First-principles data

| Crystal | Space group | Case | measured | Theory | V/N [A^3/atom] |
|---|---|---|---|---|---|
| rock-salt GaN | Fm-3m | +1% uniaxial strain along [001] | unstrained GaN (P63mc): volume 11.52 Å³/atom (diffraction) | DFT (LDA) | 9 |